DFT results

Within r²SCAN, tetragonal Ru2CaSrO6 in I-42m, tetragonal is found to have a N(E) within ~0.2 eV of E_F of 0.275 states/eV per atom, a spin polarisation near the Fermi level of -95.63 % and a maximum local spin moment of 1.429 μB.
Measurements on AlRu (Pm-3m) find a shear modulus of 106 GPa (polycrystal, experimental column of Table 8) and a Young's modulus of 267 GPa (B2). B2 AlRu was studied in r2SCAN+rVV10, where its N(E) within ~0.2 eV of E_F equals 0.753 states/eV per atom, its mean magnitude of the group velocity on the Fermi surface equals 5.844 10⁵ m/s, its G_VRH equals 120.9 GPa, its Young's modulus (Voigt–Reuss–Hill average) equals 308.2 GPa, its elastic stiffness constant C11 equals 356.8 GPa and its elastic stiffness constant C12 equals 164.4 GPa.
Within RPBE, hexagonal ordered Ta0.5Nb0.5P in P-6m2, hexagonal is found to have a N(E) within ~0.2 eV of E_F of 0.185 states/eV per atom.
Hf3ZrN2 in Amm2 (-1.5% biaxial strain in the (100) plane) was studied in PBE, where its N(E) within ~0.2 eV of E_F equals 0.445 states/eV per atom, its strain energy per atom equals 9.353 meV per atom and its ⟨σ_∥⟩ (tension positive) equals -6.389 GPa.
Within LDA, hexagonal Nb2TaCN2 in P-6m2, hexagonal is found to have a N(E) within ~0.2 eV of E_F of 0.406 states/eV per atom.
CrSi2-type TaGe2 was studied in r2SCAN+rVV10, where its N(E) within ~0.2 eV of E_F equals 0.354 states/eV per atom.
Within PBEsol, a sheet of TaS2 (-1.5% biaxial strain in its plane) is found to have a N(E) within ~0.2 eV of E_F of 0.717 states/eV per atom, a strain energy per atom of 7.565 meV per atom and a mean in-plane 2D stress (positive = tensile) of -2.638 N/m.
TiW in Cmmm (+0.8% biaxial strain in the (010) plane) was studied in TPSS, where its N(E) within ~0.2 eV of E_F equals 1.403 states/eV per atom and its mean magnitude of the group velocity on the Fermi surface equals 3.939 10⁵ m/s.
Within r²SCAN, hexagonal PbTaSe2 in P-6m2, hexagonal (-1% uniaxial strain along [11-20]) is found to have a N(E) within ~0.2 eV of E_F of 0.393 states/eV per atom, a mean magnitude of the group velocity on the Fermi surface of 5.511 10⁵ m/s, a strain energy per atom of 0.711 meV per atom and a longitudinal stress in uniaxial tension (+) or compression (−) of -1.118 GPa.
Within PBE, trigonal PdFe5 in P-3m1, trigonal is found to have a N(E) within ~0.2 eV of E_F of 1.011 states/eV per atom, a spin polarisation near the Fermi level of -62.57 % and a maximum local spin moment of 2.804 μB.
TaW4Mo3 in Cmmm was studied in revTPSS, where its N(E) within ~0.2 eV of E_F equals 0.450 states/eV per atom.
tetragonal AlFeLa2O6 in P4/mmm, tetragonal was studied in PBEsol, where its N(E) within ~0.2 eV of E_F equals 0.269 states/eV per atom and its spin polarisation near the Fermi level equals -56.59 %.
Within PW91, TiRuPb in P-62m (at 2 GPa) (remark: doubtful: it relaxed to a cell whose proportions differ from the given one's by over 8%) is found to have a N(E) within ~0.2 eV of E_F of 0.719 states/eV per atom.
As measured, CrSb (P63/mmc) at ambient pressure has an ordered moment of 2.48 μB (single crystal, for Cr, 1.5 K, single-crystal neutron diffraction). Within r²SCAN, NiAs-type CrSb in P6_3/mmc, hexagonal (at 15 GPa) is found to have a N(E) within ~0.2 eV of E_F of 0.416 states/eV per atom, a spin polarisation near the Fermi level of 37.11 % and a maximum local spin moment of 2.918 μB.
Within r2SCAN+rVV10, tetragonal PbCr3P in P-42_1m, tetragonal (on the lattice of Cr3SnP) (remark: doubtful) is found to have a N(E) within ~0.2 eV of E_F of 0.443 states/eV per atom, a spin polarisation near the Fermi level of 47.06 % and a maximum local spin moment of 3.169 μB.
trigonal WNbS3Se in P3m1, trigonal (+1.2% biaxial strain in the (0001) plane) was studied in GFN1-xTB (tight binding) (remark: doubtful: the average over energy may be far from the value at the Fermi level itself, and can even change the other way), where its N(E) within ~0.2 eV of E_F equals 0.790 states/eV per atom.
Within PBEsol, β-brass (CuZn) in Pm-3m is found to have a N(E) within ~0.2 eV of E_F of 0.245 states/eV per atom, a ħω_p (directional average) of 9.775 eV and an orientationally averaged ρλ figure of merit of 7.006 10⁻¹⁶ Ω m².
Within PBE, rhombohedral SnAuTeSe in R3m, rhombohedral is found to have a N(E) within ~0.2 eV of E_F of 0.432 states/eV per atom and a mean magnitude of the group velocity on the Fermi surface of 7.744 10⁵ m/s.
Within PBEsol, CdI2-type PdTe2 (at 6 GPa) is found to have a N(E) within ~0.2 eV of E_F of 0.454 states/eV per atom and a mean magnitude of the group velocity on the Fermi surface of 7.182 10⁵ m/s.
orthorhombic AuCoZrLa in Amm2, orthorhombic was studied in PBEsol, where its N(E) within ~0.2 eV of E_F equals 0.869 states/eV per atom and its mean magnitude of the group velocity on the Fermi surface equals 3.297 10⁵ m/s.
trigonal GeSi3C3Sn in P3m1, trigonal was studied in r²SCAN, where its N(E) within ~0.2 eV of E_F equals 0.143 states/eV per atom.
trigonal Zr2Si3C4Ge in P3m1, trigonal was studied in rev-vdW-DF2, where its N(E) within ~0.2 eV of E_F equals 0.174 states/eV per atom.
hexagonal WTaS2Se2 in P-6m2, hexagonal (at 2 GPa) was studied in PBE, where its N(E) within ~0.2 eV of E_F equals 0.463 states/eV per atom.
Within WC, hexagonal AgNaAs in P6_3/mmc, hexagonal (remark: doubtful) is found to have a N(E) within ~0.2 eV of E_F of 0.421 states/eV per atom.
Within rev-vdW-DF2, orthorhombic Sn2AsBr in Amm2, orthorhombic (+3% uniaxial strain along [100]) (remark: doubtful) is found to have a N(E) within ~0.2 eV of E_F of 0.099 states/eV per atom.
Within PBE, Al (-2% uniaxial strain along [111]) is found to have a N(E) within ~0.2 eV of E_F of 0.392 states/eV per atom, a mean magnitude of the group velocity on the Fermi surface of 14.85 10⁵ m/s, a strain energy per atom of 1.717 meV per atom and a longitudinal stress in uniaxial tension (+) or compression (−) of -2.089 GPa.
Within PBE, rock-salt YAs in Fm-3m is found to have a N(E) within ~0.2 eV of E_F of 0.109 states/eV per atom, a G_VRH of 53.10 GPa, a Young's modulus (Voigt–Reuss–Hill average) of 130.2 GPa, an elastic stiffness constant C11 of 185.5 GPa, an elastic stiffness constant C12 of 26.09 GPa and an elastic stiffness constant C44 of 40.24 GPa.
RuPtInSb in Cm (-1.2% biaxial strain in the (001) plane) was studied in PBE, where its N(E) within ~0.2 eV of E_F equals 0.482 states/eV per atom, its strain energy per atom equals 4.096 meV per atom and its ⟨σ_∥⟩ (tension positive) equals -2.809 GPa.
Within PBE, delta-WN in P-6m2 is found to have a N(E) within ~0.2 eV of E_F of 0.510 states/eV per atom and a mean magnitude of the group velocity on the Fermi surface of 7.116 10⁵ m/s.
TaOTe in Pmn21 (at 2.5 GPa) was studied in PBE, where its N(E) within ~0.2 eV of E_F equals 0.596 states/eV per atom.
rhombohedral SbAlPAs in R3m, rhombohedral was studied in PBE+D3(BJ), where its N(E) within ~0.2 eV of E_F equals 0.129 states/eV per atom.
Within TPSS, rhombohedral Pb5C4Ge in R3m, rhombohedral is found to have a N(E) within ~0.2 eV of E_F of 0.185 states/eV per atom.